{"compound": "WC-type vanadium mononitride", "method": "WC", "remark": "doubtful", "density of states within about 0.2 eV of the Fermi level [states/eV per atom]": 0.158}
{"compound": "BaMgS2", "space_group": "#166", "method": "r2SCAN+D3(BJ)", "mean electron effective mass [m_e]": 0.45}
{"compound": "AuCu9In2", "space_group": "#65", "system": "P = 6 GPa", "method": "r2SCAN", "density of states within about 0.4 eV of the Fermi level [states/eV per atom]": 0.294}
{"compound": "Li2ZnSnS4", "space_group": "#82", "method": "SCAN", "remark": "doubtful: it includes the strain energy of another functional's geometry", "formation energy [eV/atom]": -1.04}
{"compound": "SiAl2", "space_group": "#180", "method": "RPBE", "volume [Å³/atom]": 16.1}
{"compound": "ordered Mg0.5Zn0.5F2", "space_group": "#65", "method": "SevenNet-l3i5 (machine-learned potential)", "remark": "without LO-TO splitting", "highest zone-center phonon frequency [cm-1]": 489}
{"compound": "CdZn3O4", "space_group": "Cm", "system": "at 12 GPa", "method": "PBE", "hole mass (harmonic mean over directions) [m_e]": 0.281}
{"compound": "NiPdGeSi", "space_group": "#6", "system": "constrained to the PtPdGeSi lattice", "method": "r2SCAN", "density of states within about 0.2 eV of the Fermi level [states/eV per atom]": 0.302}
{"compound": "ordered Ti0.25Hf0.75SeTe", "space_group": "#156", "system": "constrained to the TiPt3Se4Te4 lattice", "method": "PBE+D3(BJ)", "density of states within about 0.4 eV of the Fermi level [states/eV per atom]": 0.322}
{"compound": "Cu5Co3", "space_group": "#229", "method": "MACE-MPA-0 (machine-learned potential)", "remark": "without LO-TO splitting", "highest zone-center phonon frequency [cm-1]": 254}
{"compound": "KAgCl2", "space_group": "Cm", "method": "PBEsol", "volume [Å³/atom]": 31.8}
{"compound": "HfTaSe4", "space_group": "P2/m", "method": "LDA", "density of states within about 0.2 eV of the Fermi level [states/eV per atom]": 0.366}
{"compound": "Sn3SeTe2", "space_group": "#164", "system": "P = 8 GPa", "method": "PBE", "volume [Å³/atom]": 27.1}
{"compound": "TiTa4NbC6", "space_group": "#156", "system": "uniaxially strained by +2.4% along [0001]", "method": "PBEsol", "mean transverse strain [%]": -0.602}
{"compound": "ordered BeZn0.5Cd0.5O2", "space_group": "#6", "system": "uniaxially strained by -1.5% along [100]", "method": "PBEsol", "remark": "doubtful", "hole mass (harmonic mean over directions) [m_e]": 1.030}
{"compound": "BeGeCTe", "space_group": "I212121", "system": "+3% biaxial strain in the (010) plane", "method": "PET-MAD-S 1.6 (machine-learned potential)", "volume [Å³/atom]": 17.3}
{"compound": "Cr3VSi4", "space_group": "R3", "method": "MACE-MPA-0 (machine-learned potential)", "formation energy [eV/atom]": -0.35}
{"compound": "Cs2NaAuCl6", "space_group": "#139", "system": "P = 6 GPa", "method": "SevenNet-0 (machine-learned potential)", "volume [Å³/atom]": 25.8}
{"compound": "CuPt-ordered GaAlAs2", "space_group": "R3m", "system": "+3% uniaxial strain along [1-100], other dimensions held", "method": "GFN1-xTB (tight binding)", "lowest optical phonon at the zone centre (negative if imaginary) [cm⁻¹]": 45.45}
{"compound": "FeCoNi2", "space_group": "#25", "method": "SevenNet-0 (machine-learned potential)", "lowest optical phonon at the zone centre (negative if imaginary) [cm⁻¹]": 80.93}
{"compound": "ordered ZnS0.5Se0.5", "space_group": "#156", "system": "-1.6% isotropic strain within the (0001) plane", "method": "r2SCAN", "lattice constant a [Å]": 3.839, "lattice constant c [Å]": 12.94, "density [g/cm³]": 4.862, "mean distance to the nearest neighbour [Å]": 2.359, "shortest distance from Se to its first shell of neighbours [Å]": 2.402, "longest distance from Se to its first shell of neighbours [Å]": 2.452}
{"compound": "vanadyl trifluoride", "space_group": "#14", "method": "HSEsol", "calculated smallest direct gap [eV]": 5.215}
{"compound": "CdSnO2", "space_group": "#99", "method": "HSE06@PBE", "calculated band gap [eV]": 1.11}
{"compound": "KLaNbRuO6", "space_group": "#216", "system": "+3% axial strain along [111] at fixed cross-section", "method": "r2SCAN", "remark": "doubtful", "net magnetic moment [μB/atom]": 0.10}
{"compound": "CdCoF4", "space_group": "#123", "method": "LDA+U", "net magnetic moment [μB/atom]": 0.00}
{"compound": "TeSe5", "space_group": "#5", "method": "PBE+D3(BJ)", "lattice constant a [Å]": 14.15, "lattice constant b [Å]": 8.180, "lattice constant c [Å]": 5.278, "density [g/cm³]": 5.681, "mean distance to the nearest neighbour [Å]": 2.489, "β of the conventional cell [°]": 90.14}
{"compound": "La3AgAu2O6", "space_group": "C2/m", "method": "MACE-MPA-0 (machine-learned potential)", "formation energy [eV/atom]": -2.36}
{"compound": "V3Fe3Co2", "space_group": "#115", "system": "+1% equibiaxial strain in (001), other strain components zero", "method": "r2SCAN", "remark": "doubtful", "calculated band gap [eV]": 0.00}
{"compound": "ordered WSnS3.5Se0.5", "space_group": "#8", "method": "rev-vdW-DF2", "density of states within about 0.4 eV of the Fermi level [states/eV per atom]": 0.350}
{"compound": "Mg6Zn2CN", "space_group": "P4/mmm", "method": "r2SCAN", "density of states within about 0.2 eV of the Fermi level [states/eV per atom]": 0.320}
{"compound": "barium calcium tungsten oxide", "space_group": "#87", "system": "-1.5% isotropic strain within the (110) plane", "method": "PET-OMAD-S (machine-learned potential)", "volume [Å³/atom]": 14.3, "measured": "unstrained Ba2CaWO6 (I4/m): volume 14.81 Å³/atom (diffraction)"}
{"compound": "CdSbS3", "space_group": "#12", "method": "PET-OMat-S (machine-learned potential)", "remark": "doubtful: it includes the strain energy of another functional's geometry", "formation energy [eV/atom]": -0.16}